With r2SCAN+D3(BJ), we obtain for MgBi2O6 (C2/m) a volume of 13.5 Å³/atom. Calculations on Na2TlInBr4 (P2/m) with r2SCAN+SOC yield a volume of 31.3 Å³/atom. With vdW-DF3-opt1, we obtain for monoclinic Ba3MoO6 (C2/m) a volume of 16.7 Å³/atom. With PET-OMAD-S (machine-learned potential), we obtain for cubic Ba2GaTaO6 (Fm-3m) a volume of 13.0 Å³/atom. With GGA-PBEsol, we obtain for orthorhombic BeZnTe2 (Pmn21) a volume of 24.8 Å³/atom. Calculations on Sb4AlN5 (I-4m2) with r²SCAN yield a volume of 16.8 Å³/atom. With MACE-MPA-0+D3(BJ) (machine-learned potential), we obtain for monoclinic BaSr2NiO4 (C2/c) a volume of 16.6 Å³/atom. With MACE-MPA-0 (machine-learned potential), we obtain for B8 AlP (pressurized to 4 GPa) a volume of 15.6 Å³/atom. With vdW-DF-cx, we obtain for D019 Mg3Y (P63/mmc) a volume of 24.7 Å³/atom. With r2SCAN+D3(BJ), we obtain for rhombohedral MgGeN2 (R3m) a volume of 11.8 Å³/atom. With r²SCAN, we obtain for monoclinic BaCaC4N4S4 (C2) a volume of 19.7 Å³/atom. With PET-OMat-S+D3(BJ) (machine-learned potential), we obtain for rhombohedral MgZnSSe (R3m) a volume of 22.5 Å³/atom. Calculations on monoclinic Ag2AuGaF6 (C2/m) with DFT-LDA yield a volume of 12.8 Å³/atom. Calculations on monoclinic Sb2O5 (C2/c) with MACE-MPA-0 (machine-learned potential) yield a volume of 12.0 Å³/atom. As measured, it has a volume of 11.37 Å³/atom (diffraction). With EAM (force field), we obtain for cubic TiCu2 (Fd-3m) a volume of 13.5 Å³/atom. With r²SCAN, we obtain for trigonal CsKCd2As2 (P-3m1) a volume of 32.5 Å³/atom. With PET-OMat-S (machine-learned potential), we obtain for MgTe (F-43m) (+1.6% biaxial strain in the (001) plane) a volume of 34.9 Å³/atom. In the lab, unstrained MgTe (P63mc) shows a volume of 32.42 Å³/atom (diffraction). With GFN1-xTB (tight binding), we obtain for rhombohedral InAl4P4Sb (R3m) a volume of 22.9 Å³/atom. With HSE, we obtain for tetragonal AuIn3As2Te2 (P-4m2) (pressurized to 6 GPa) a volume of 28.1 Å³/atom. With HSE, we obtain for gamma′-Ni3Al (Pm-3m) (under biaxial strain of -0.8% in the (001) plane) a volume of 11.0 Å³/atom. With HSE, we obtain for cubic TiNbVW (F-43m) (pressurized to 1.5 GPa) a volume of 15.7 Å³/atom. Calculations on tetragonal RbAuC2 (P42/mmc) with r²SCAN yield a volume of 26.7 Å³/atom. Calculations on monoclinic Sc5Nb2O12 (C2/m) with r²SCAN yield a volume of 11.6 Å³/atom. With r2SCAN+D3(BJ), we obtain for trigonal NbMo3S2Se6 (P3m1) a volume of 20.2 Å³/atom.